Calculated properties

1. claudetite (As2O3) [P21/c]: vdW-DF-cx calculated band gap 3.83 eV [expt.: band gap 4.0 eV (monoclinic)]
2. FeB-type manganese monoboride [Pnma, No. 62]: r2SCAN+D3 net magnetic moment 1.03 μB per atom [expt.: saturation moment per atom 0.9182 μB (powder, magnetometry)]
3. D8m pentavanadium trisilicide: DFT-PBEsol lattice constant a 9.308 Å, lattice constant c 4.678 Å [expt.: a = 9.428, c = 4.756 Å (tetragonal, W5Si3 type, high-temperature phase)]
4. AlB2-type scandium diboride: vdW-DF2 lattice constant a 3.158 Å, lattice constant c 3.587 Å [expt.: a = 3.148, c = 3.515 Å (298 K)]
5. vacancy-ordered double perovskite rubidium hexabromotellurate(IV): DFT-r2SCAN formation energy -1.19 eV per atom
6. bixbyite lanthanum sesquioxide: revPBE volume 18.9 Å³ per atom [expt.: volume 18.62 Å³/atom (diffraction)]
7. β1-trinickel silicide: PBE+D3 bulk modulus 236 GPa
8. 2H graphite (carbon): vdW-DF2 volume 9.3 Å³ per atom [expt.: volume 8.82 Å³/atom (diffraction)]
9. monoclinic double perovskite strontium yttrium niobate: r2SCAN+D3 (remark: of the electrons alone, at long wavelengths) refractive index 2.06, birefringence 0.0106
10. tenorite (copper monoxide): vdW-DF3-opt2 (remark: the same as without the splitting, since it is a metal in vdW-DF3-opt2) highest phonon at Γ with LO-TO splitting 528 cm⁻¹
11. strontium gallium sulfide (SrGa2S4) [Fddd, No. 70]: DFT-PBEsol electronic permittivity 5.53
12. NaCl-type lithium hydride: optB86b-vdW bulk modulus 35 GPa [expt.: bulk modulus 34.8 GPa (polycrystal, 298 K, isothermal, 7Li isotope, Born-Mayer fit, static compression)]
13. xenotime erbium(III) phosphate: LAK (remark: without LO-TO splitting) highest zone-center phonon frequency 1060 cm⁻¹ [expt.: highest zone-centre phonon 1060 cm⁻¹ (single crystal, 295 K, polarised Raman scattering)]
14. Fe3Al2Si4 [Cmcm]: PBE+D3 lattice constant a 3.624 Å, lattice constant b 12.074 Å, lattice constant c 9.957 Å [expt.: a = 3.669, b = 12.385, c = 10.147 Å (293 K, diffraction, on the paper's own axes)]
15. spinel mercury thiochromite: rVV10 (remark: the same as without the splitting, since it is a metal in rVV10) highest phonon at Γ with LO-TO splitting 366 cm⁻¹
16. Ti3GeC2 MAX phase: BLYP isotropic shear modulus 112 GPa, isotropic Young's modulus 271 GPa, isotropic Poisson's ratio 0.213, elastic constant C11 321 GPa, elastic constant C12 86.3 GPa, elastic constant C13 77.9 GPa [expt.: shear modulus 141 GPa (speed of sound), Young's modulus 321 GPa (300 K, resonant ultrasound spectroscopy), Poisson's ratio 0.196 (300 K, resonant ultrasound spectroscopy)]
17. monoclinic strontium chromate(VI): DFT-PBEsol volume 14.1 Å³ per atom [expt.: volume 14.26 Å³/atom (diffraction)]
18. bismuth manganese trioxide (BiMnO3) [C2/c, No. 15]: vdW-DF3-opt2 net magnetic moment 0.80 μB per atom [expt.: saturation moment per atom 0.72 μB (monoclinic distorted perovskite, ceramic, 5 K, magnetometry)]
19. B3 aluminium antimonide: vdW-DF2 lattice constant a 6.350 Å [expt.: a = 6.136 Å (sphalerite, 298 K)]
20. HfRh3 [Pm-3m]: rev-vdW-DF2 lattice constant a 3.919 Å [expt.: a = 3.911 Å (Cu3Au type)]
21. monocalcium gallate (CaGa2O4) [Pna2_1, No. 33]: r2SCAN0 calculated band gap 6.09 eV
22. ZnTe [F-43m]: vdW-DF-cx isotropic shear modulus 22.9 GPa, isotropic Young's modulus 59.2 GPa, isotropic Poisson's ratio 0.296, elastic constant C11 67.8 GPa, elastic constant C12 38.7 GPa, elastic constant C13 38.7 GPa [expt.: shear modulus 23 GPa (polycrystal, 298 K), Young's modulus 60 GPa (polycrystal, 298 K), Poisson's ratio 0.3 (isotropic average of measured elastic constants), C11 72.2 GPa (cubic), C12 40.7 GPa (cubic)]
23. marcasite-type osmium diphosphide, at the r2SCAN geometry: B3LYP calculated band gap 1.80 eV [expt.: band gap 1.2 eV (powder, 300 K, optical reflectance)]
24. S3 Sn1 Zr1 [Pnma, No. 62]: r2SCAN+D4 formation energy -1.30 eV per atom
25. perovskite sodium trifluoromanganate: DFT-HSE06 calculated band gap 4.92 eV
26. Ni [Fm-3m]: revPBE elastic constant C33 261 GPa, elastic constant C44 125 GPa, elastic constant C66 125 GPa [expt.: C44 125 GPa (fcc)]
27. zircon-type dysprosium orthovanadate: PBE0 volume 13.2 Å³ per atom [expt.: volume 13.34 Å³/atom (diffraction)]
28. O'3-sodium nickel dioxide: PBE+U calculated band gap 0.33 eV
29. B2 LaAg: r2SCAN+rVV10 bulk modulus 58 GPa [expt.: bulk modulus 48.9 GPa (270 K, from measured elastic constants)]
30. Ge2 Hf3 [P4/mbm, No. 127]: vdW-DF2 lattice constant a 7.310 Å, lattice constant c 3.771 Å [expt.: a = 7.06, c = 3.72 Å (U3Si2 type)]
31. La3S4 [I-43d]: PBEsol, at 300 K with vibrations, on the crystal relaxed again in that volume 23.1 Å³ per atom [expt.: volume 23.52 Å³/atom (diffraction)]
32. TiRh [P4/mmm]: vdW-DF-cx formation energy -0.74 eV per atom [expt.: TiRh (phase not stated): formation enthalpy -143 kJ/mol (calorimetry at 1400 K, high-temperature mixing calorimetry)]